{"compound": "YMg₂In₃", "space_group": "Pmmm", "method": "DFT-r2SCAN", "largest local moment [μB]": 0.29, "magnetic polarization J [T]": 0.04, "Fermi-level spin polarization magnitude [%]": 5}
{"compound": "MgMnGe", "space_group": "P4/nmm", "experimental value": "ordered moment = 2.9 μB (powder, for Mn, 2 K, neutron diffraction)", "method": "DFT-r2SCAN", "largest local moment [μB]": 3.58, "magnetic polarization J [T]": 0.00, "Fermi-level spin polarization magnitude [%]": 0.00, "E(lowest non-FM order) − E(FM) [meV per magnetic atom]": -150}
{"compound": "Hf₂Cr₂C₃", "space_group": "C2/m", "method": "DFT-r2SCAN", "largest local moment [μB]": 1.23, "magnetic polarization J [T]": 0.00, "Fermi-level spin polarization magnitude [%]": 0.00, "E(lowest non-FM order) − E(FM) [meV per magnetic atom]": -30}
{"compound": "Rb₃PtO₄", "space_group": "I4/mmm", "method": "DFT-r2SCAN", "largest local moment [μB]": 0.81, "magnetic polarization J [T]": 0.00, "E(lowest non-FM order) − E(FM) [meV per magnetic atom]": -8}
{"compound": "Cu₃In₃O₈", "space_group": "P1̄", "method": "r2SCAN+rVV10", "largest local moment [μB]": 0.64, "magnetic polarization J [T]": 0.00, "E(lowest non-FM order) − E(FM) [meV per magnetic atom]": -33}
{"compound": "TlV₂Cl₈", "space_group": "P1̄", "method": "DFT-r2SCAN", "remark": "the magnetic order is undecided", "largest local moment [μB]": 1.36, "magnetic polarization J [T]": 0.13, "E(lowest non-FM order) − E(FM) [meV per magnetic atom]": 2}
{"compound": "FePt₅", "space_group": "Cmmm", "method": "DFT-r2SCAN", "largest local moment [μB]": 3.56, "magnetic polarization J [T]": 0.68, "Fermi-level spin polarization magnitude [%]": 15, "E(lowest non-FM order) − E(FM) [meV per magnetic atom]": 36}
{"compound": "VF₃", "space_group": "R3̄c", "method": "DFT-r2SCAN", "largest local moment [μB]": 1.53, "magnetic polarization J [T]": 0.47, "E(lowest non-FM order) − E(FM) [meV per magnetic atom]": 4}
{"compound": "LiLa3Ir8", "space_group": "R3m", "method": "DFT-r2SCAN", "remark": "the magnetic order is undecided", "largest local moment [μB]": 0.11, "magnetic polarization J [T]": 0.03, "Fermi-level spin polarization magnitude [%]": 21, "E(lowest non-FM order) − E(FM) [meV per magnetic atom]": 1}
{"compound": "CsTiVF₆", "space_group": "Imma", "method": "r2SCANh", "largest local moment [μB]": 2.24, "magnetic polarization J [T]": 0.32, "E(lowest non-FM order) − E(FM) [meV per magnetic atom]": 3}
{"compound": "Mg₄VO₅", "space_group": "C2/m", "method": "r2SCAN+U", "largest local moment [μB]": 2.20, "magnetic polarization J [T]": 0.00, "E(lowest non-FM order) − E(FM) [meV per magnetic atom]": -142}
{"compound": "Fe₄RhSn", "space_group": "P4/mmm", "method": "DFT-r2SCAN", "largest local moment [μB]": 3.12, "magnetic polarization J [T]": 0.00, "Fermi-level spin polarization magnitude [%]": 0.00, "E(lowest non-FM order) − E(FM) [meV per magnetic atom]": -8}
{"compound": "CaNi₃", "space_group": "R3̄m", "method": "r2SCAN+rVV10", "remark": "the magnetic order is undecided", "largest local moment [μB]": 0.50, "magnetic polarization J [T]": 0.21, "Fermi-level spin polarization magnitude [%]": 52, "E(lowest non-FM order) − E(FM) [meV per magnetic atom]": 2}
{"compound": "TbFeB", "space_group": "P4/nmm", "method": "DFT-r2SCAN", "remark": "4f moments left out; the magnetic order is undecided", "largest local moment [μB]": 1.80, "magnetic polarization J [T]": 0.41, "Fermi-level spin polarization magnitude [%]": 28, "E(lowest non-FM order) − E(FM) [meV per magnetic atom]": 0.0}
{"compound": "cubic perovskite SrCrO3", "space_group": "Pm-3m", "experimental value": "SrCrO3 (tetragonal perovskite, P4/mmm): ordered moment = 0.8 μB (for Cr, minority tetragonal phase)", "method": "DFT-r2SCAN", "largest local moment [μB]": 1.59, "magnetic polarization J [T]": 0.00, "Fermi-level spin polarization magnitude [%]": 0.00, "E(lowest non-FM order) − E(FM) [meV per magnetic atom]": -78}
{"compound": "Sr12Co10O27", "space_group": "P1", "method": "r2SCAN+U", "remark": "the magnetic order is undecided", "largest local moment [μB]": 2.74, "magnetic polarization J [T]": 0.01, "Fermi-level spin polarization magnitude [%]": 7}